{"compound": "MgK2SiTe4", "space_group": "I-4, No. 82", "method": "PBEsol", "frequency of the lowest Γ-point optical mode (negative values denote imaginary frequencies) [cm-1]": 28.98, "orientationally averaged electronic relative permittivity εr,∞": 5.859, "long-wavelength refractive index n∞ averaged over polarisation directions": 2.421}
{"compound": "MgHfRuRh", "space_group": "F-43m", "method": "PBEsol", "frequency of the lowest Γ-point optical mode (negative values denote imaginary frequencies) [cm-1]": 157.7, "dimensionless electron–phonon coupling λel-ph": 0.233, "average distance an electron travels between collisions at 300 K [nm]": 11.66}
{"compound": "Ba3STe2", "space_group": "I4/mmm, No. 139", "method": "r2SCAN", "frequency of the lowest Γ-point optical mode (negative values denote imaginary frequencies) [cm-1]": 38.02, "mean phonon thermal conductivity κph at a temperature of 300 K [W/(m K)]": 2.098, "κL (⊥ c, 300 K) [W/(m K)]": 2.531, "isotopically pure lattice thermal conductivity κ_pure at 300 K, averaged over x, y and z [W/(m K)]": 2.119}
{"compound": "Zn2Cu2CdSe5", "space_group": "R3m, No. 160", "method": "PBEsol", "frequency of the lowest Γ-point optical mode (negative values denote imaginary frequencies) [cm-1]": 26.98}
{"compound": "W3SnS6Se2", "space_group": "P3m1", "method": "rVV10", "frequency of the lowest Γ-point optical mode (negative values denote imaginary frequencies) [cm-1]": 11.71}
{"compound": "WVS2Te2", "space_group": "P3m1, No. 156", "system": "lattice fixed to that of NbWS2Te2", "method": "rVV10", "frequency of the lowest Γ-point optical mode (negative values denote imaginary frequencies) [cm-1]": 17.45}
{"compound": "Li2GeSe3", "space_group": "Imm2, No. 44", "system": "under biaxial strain of +1% in the (001) plane", "method": "r2SCAN", "frequency of the lowest Γ-point optical mode (negative values denote imaginary frequencies) [cm-1]": 52.94}
{"compound": "GaIn4As5", "space_group": "Imm2, No. 44", "method": "PET-OMAD-S (machine-learned potential)", "frequency of the lowest Γ-point optical mode (negative values denote imaginary frequencies) [cm-1]": 42.93}
{"compound": "AlMo", "space_group": "P4/mmm, No. 123", "method": "SevenNet-0 (machine-learned potential)", "frequency of the lowest Γ-point optical mode (negative values denote imaginary frequencies) [cm-1]": 113.8}
{"compound": "Sc2Ru4BCSi2", "space_group": "Amm2", "method": "PET-OMat-S (machine-learned potential)", "frequency of the lowest Γ-point optical mode (negative values denote imaginary frequencies) [cm-1]": 75.72}
{"compound": "Ca3MgCu2", "space_group": "P4/mmm", "system": "-1% biaxial strain in the (100) plane", "method": "PET-OMat-S (machine-learned potential)", "frequency of the lowest Γ-point optical mode (negative values denote imaginary frequencies) [cm-1]": 67.87}
{"compound": "C40 CrSi2", "space_group": "P6222", "system": "-1.2% uniaxial strain along [0001]", "method": "PBEsol", "frequency of the lowest Γ-point optical mode (negative values denote imaginary frequencies) [cm-1]": 205.4, "mean phonon thermal conductivity κph at a temperature of 300 K [W/(m K)]": 25.73, "κL (⊥ c, 300 K) [W/(m K)]": 21.97, "lattice thermal conductivity in the c direction at 300 K [W/(m K)]": 33.26, "isotopically pure lattice thermal conductivity κ_pure at 300 K, averaged over x, y and z [W/(m K)]": 27.17, "measured": "unstrained CrSi2 (P6222): thermal conductivity = 10.9 W/(m K) (300 K), thermal conductivity = 10.5 W/(m K) (single crystal, in the basal plane, 300 K, less the electrons' part), thermal conductivity = 14.5 W/(m K) (single crystal, along c, 300 K, less the electrons' part)"}